Calculations on the (100) surface of Sr2ScVO6 (I4/m) (11.1 Å film) with LDA yield a calculated band gap of 1.67 eV.
Calculations on HfZrZn (I4mm) with PBEsol yield an elastic Debye temperature of 274.0 K.
Calculations on a 2D form of rhombohedral ScSbSeTe₂ (R3m) (1 ML) with LDA yield a cleavage energy of 0.29 J/m².
Calculations on a (100)-oriented surface of tetragonal SrAgSeF (P4/nmm) (slab thickness = 6.3 Å) with PBE yield a calculated band gap of 0.57 eV.
In experiments on SnO2 (P42/mnm), the band gap is 3.6 eV (tetragonal). Calculations on rutile SnO₂ (P4₂/mnm) with HSE06@PBE yield a calculated band gap of 2.79 eV.
With LDA, we obtain for the (010) surface of Y2Sc3AlN6 (C2/m) (14.6 Å film) (remark: doubtful: it includes the strain energy of another functional's geometry) a surface energy of 2.66 J/m².
With PBE, we obtain for a (001) film of PtAl (about 10 Å thick, with Si for the outermost Al) a density of states within about 0.2 eV of the Fermi level of 0.370 states/eV per atom.
With PET-OMat-S (machine-learned potential), we obtain for HfNiAl (P-62m) a formation energy of -0.64 eV per atom.
Measurements on LiAu3 (Pm-3m) find a volume of 15.68 Å³/atom (diffraction). Calculations on orthorhombic LiAu₃ (Fmmm) with PBE yield a volume of 17.0 Å³ per atom.
Calculations on monoclinic GeSi₃C₃Sn (Cm) with PBEsol yield a lattice constant a of 6.787 Å, a lattice constant b of 6.881 Å, a lattice constant c of 5.757 Å, a density of 4.677 g/cm³, a mean distance to the nearest neighbour of 1.999 Å and a β of the conventional cell of 124.6 °.
Calculations on In substituting for Si (site 1 of 5) in GeSi5N8 (Pm) (1 in 10) with PBEsol (remark: doubtful: the moment doesn't fit the electron count, so bands are partly filled on this k-mesh) yield a net spin moment of the cell of 0.564 μB and a largest spin moment on one atom of 0.067 μB.
With PBE+D4, we obtain for a (100)-oriented surface of monoclinic MgSiO₃ (C2/m) (slab thickness = 6.3 Å) an electron affinity of 2.91 eV.
With PBEsol, we obtain for the neutral point defect Va_C (site 4 of 6) in trigonal SnSi₅C₆ (P3m1) (48-atom supercell, referenced to the pure elements) a formation energy of 3.60 eV.
Calculations on the point defect S_F in L-SbOF (substitution level 1/8) with PBE+D3(BJ) yield a calculated widest gap near the Fermi level of 2.610 eV and a calculated gap between filled and empty levels of 0.183 eV.
Calculations on a 2D form of ordered GeTe₀.₇₅S₀.₂₅Se with PBE yield a mean distance to the nearest neighbour of 2.586 Å, a height between the outermost atoms of 3.606 Å, a lattice constant a of 7.270 Å, a lattice constant b of 12.94 Å, a mean distance from S to its 3 nearest neighbours of 2.461 Å and a mean distance from Te to its 3 nearest neighbours of 2.816 Å.
With revPBE, we obtain for a (112̄0)-oriented surface of trigonal ordered ZnS₀.₇₅Se₀.₂₅ (P3m1) (slab thickness = 7.7 Å) (remark: doubtful: it includes the strain energy of another functional's geometry) a surface energy of 0.32 J/m².